Simulation summary

Crystal	Space group	Case	Theory	Remark	Average volume per atom [Å^3/atom]	experiment
cobalt monoboride (CoB)	I4_1/amd	-1% biaxial strain in the (001) plane	DFT-PBEsol	-	7.5	unstrained CoB (Pnma): volume 7.86 Å³/atom (diffraction)
Hf2Ge	I4/mcm	+0.8% biaxial strain in the (110) plane	DFT-PBEsol	-	19.0	-
caesium manganese bromide (CsMnBr3)	P6_3/mmc	-	DFT-PBEsol	not the ground state	31.5	volume 32.76 Å³/atom (diffraction)
C10H4Sb2S2	P2_1/c	-	HSE06+D3(BJ)	-	13.2	-
Li2InAlSSe3	P1	-	PET-OMAD-S (machine-learned potential)	-	23.4	-
chalcostibite copper antimony disulphide	Pnma	-	MACE-MPA-0 (machine-learned potential)	-	21.4	volume 20.69 Å³/atom (diffraction)
KBrF2	R-3m	-	DFT-HSE06	-	24.5	-
Al3Te2Se2	C2/m	-0.75% biaxial strain in the (100) plane	WC	-	23.3	-
Zr3O	P6_322	+3% biaxial strain in the (11-20) plane	DFT-PBEsol	-	17.9	unstrained Zr3O (R-3c): volume 17.83 Å³/atom (diffraction)
FeGe2	I4/mcm	+1% uniaxial strain along [100]	MACE-MPA-0 (machine-learned potential)	-	14.7	-
HgZnSe2	Cm	-0.75% uniaxial strain along [11-20]	BEEF-vdW	-	27.7	-
Mn3Cu	Pmmn	-	DFT-PBEsol	doubtful	10.7	-
Y6Fe4AgAu	I4/mmm	-	DFT-r2SCAN	doubtful: it relaxed to a cell whose proportions differ from the given one's by over 8%	21.9	-
B19 TiPt	Pmma	-2% biaxial strain in the (100) plane	DFT-PBEsol	-	14.7	unstrained TiPt (Pm-3m): volume 16.26 Å³/atom (diffraction)
Y7LuC3N	R3m	-	DFT-HSE06	-	22.1	-
Na2SeS	P63mc	+0.8% biaxial strain in the (10-10) plane	DFT-r2SCAN	-	23.6	-